DFT results

When cubic perovskite YAlO3 (space group Pm-3m) is calculated with r²SCAN, the cell volume per atom is 10 Å^3/atom. Measurements on YAlO3 (P63/mmc) find a volume of 12.34 Å³/atom (diffraction).
When AgCuCl<sub>2</sub> (space group R-3m, no. 166) (under 8 GPa pressure) is calculated with GFN1-xTB (tight binding), the cell volume per atom is 17 Å^3/atom.
When β-WSi<sub>2</sub> is calculated with MACE-MPA-0+D3(BJ) (machine-learned potential), the cell volume per atom is 13 Å^3/atom. When WSi2 (I4/mmm) is measured, the volume is 13.48 Å³/atom (diffraction).
When Sc<sub>3</sub>Si<sub>2</sub>N<sub>3</sub>O<sub>4</sub> (space group I-4m2, no. 119) (under 7.5 GPa pressure) is calculated with MACE-MPA-0 (machine-learned potential), the cell volume per atom is 9 Å^3/atom.
We ran AM05 on Y<sub>2</sub>Sc<sub>3</sub>AlN<sub>6</sub> (space group Cm, no. 8) and found that its cell volume per atom is 12 Å^3/atom.
When LaY3O6 (space group R3) (-1.5% biaxial strain in the (0001) plane) is calculated with PBEsol, the cell volume per atom is 15 Å^3/atom.
When Fe<sub>2</sub>PtNi<sub>9</sub> (space group P4/mmm, no. 123) is calculated with PET-OMat-S (machine-learned potential), the cell volume per atom is 11 Å^3/atom.
We ran EAM (force field) on Pd<sub>3</sub>Cu (space group Pmmm, no. 47) and found that its cell volume per atom is 14 Å^3/atom.
We ran PBE on LaSi2TaO8 (space group I-4m2) and found that its cell volume per atom is 12 Å^3/atom.
We ran CHGNet 0.3.0 (machine-learned potential) on alpha-Ga2O3 (space group R-3c) and found that its cell volume per atom is 10 Å^3/atom. As measured, Ga2O3 (C2/m) has a volume of 10.44 Å³/atom (273 K, diffraction).
When WSiC<sub>2</sub> (space group P3m1, no. 156) is calculated with optB86b-vdW, the cell volume per atom is 12 Å^3/atom.
When ScNbVMo (space group Pm, no. 6) (+1.5% uniaxial strain parallel to [100]) is calculated with PBE, the cell volume per atom is 17 Å^3/atom.
We ran MACE-MPA-0 (machine-learned potential) on HfWN<sub>2</sub> (space group P-6m2, no. 187) and found that its cell volume per atom is 11 Å^3/atom.
When TmMn<sub>3</sub>Cd<sub>2</sub> (space group P6/mmm, no. 191) is calculated with PBE, the cell volume per atom is 19 Å^3/atom.
When ZrSiC<sub>2</sub> (space group P3m1, no. 156) (under 9 GPa pressure) is calculated with PBEsol, the cell volume per atom is 13 Å^3/atom.
We ran PBEsol on RuNbO4 (space group Cmmm) (+1.2% uniaxial strain along [010]) and found that its cell volume per atom is 11 Å^3/atom.
We ran WC on MoNi2Al (space group Fm-3m) and found that its cell volume per atom is 13 Å^3/atom.
We ran MEAM (force field) on MnFe3 (space group Pmm2) (+1.6% biaxial strain in the (010) plane) and found that its cell volume per atom is 12 Å^3/atom.
We ran WC on fluorite CaF<sub>2</sub> and found that its cell volume per atom is 13 Å^3/atom. In the lab, it shows a volume of 13.59 Å³/atom (298 K, diffraction).
We ran PBEsol on In<sub>2</sub>NAs (space group P3m1, no. 156) (biaxial ε<sub>∥</sub> = +1%, (0001) plane) and found that its cell volume per atom is 22 Å^3/atom.
We ran PBEsol on B3 AlP (+1.5% uniaxial strain parallel to [001]) and found that its cell volume per atom is 21 Å^3/atom.
We ran SCAN on ordered Ga<sub>0.5</sub>Al<sub>0.5</sub>N (space group P4/mmm, no. 123) (biaxial ε<sub>∥</sub> = -0.8%, (001) plane) and found that its cell volume per atom is 9 Å^3/atom.
We ran LDA on SnSe (space group P6<sub>3</sub>/mmc, no. 194) and found that its cell volume per atom is 26 Å^3/atom. When SnSe (Fm-3m) is measured, the volume is 27.27 Å³/atom (diffraction).
When ordered W<sub>0.5</sub>Mo<sub>0.5</sub>O<sub>3</sub> (space group Amm2, no. 38) (+3% uniaxial strain parallel to [010]) is calculated with PET-OMat-S (machine-learned potential), the cell volume per atom is 15 Å^3/atom.
We ran PET-OMat-S (machine-learned potential) on NiSi (space group Pmmn, no. 59) and found that its cell volume per atom is 12 Å^3/atom. Measurements on NiSi (Pnma) find a volume of 12.15 Å³/atom (diffraction).
We ran r²SCAN on SnGeSi<sub>2</sub>O<sub>8</sub> (space group P3, no. 143) and found that its cell volume per atom is 18 Å^3/atom.
We ran SevenNet-0 (machine-learned potential) on RuAgCuIn (space group Pmmm, no. 47) and found that its cell volume per atom is 16 Å^3/atom.
We ran PBE+U on NaAlV<sub>3</sub>O<sub>8</sub> (space group Cm, no. 8) and found that its cell volume per atom is 11 Å^3/atom.
We ran r²SCAN on FeNiH<sub>4</sub> (space group Cmmm, no. 65) and found that its cell volume per atom is 7 Å^3/atom.
When GaAl<sub>2</sub>AsSb<sub>2</sub> (space group Imm2, no. 44) is calculated with PBE, the cell volume per atom is 28 Å^3/atom.
We ran rev-vdW-DF2 on ScGeBi<sub>3</sub>Se<sub>7</sub> (space group P3m1, no. 156) and found that its cell volume per atom is 27 Å^3/atom.
When TaWO<sub>4</sub> (space group Cmmm, no. 65) is calculated with PET-MAD-S 1.6 (machine-learned potential), the cell volume per atom is 11 Å^3/atom.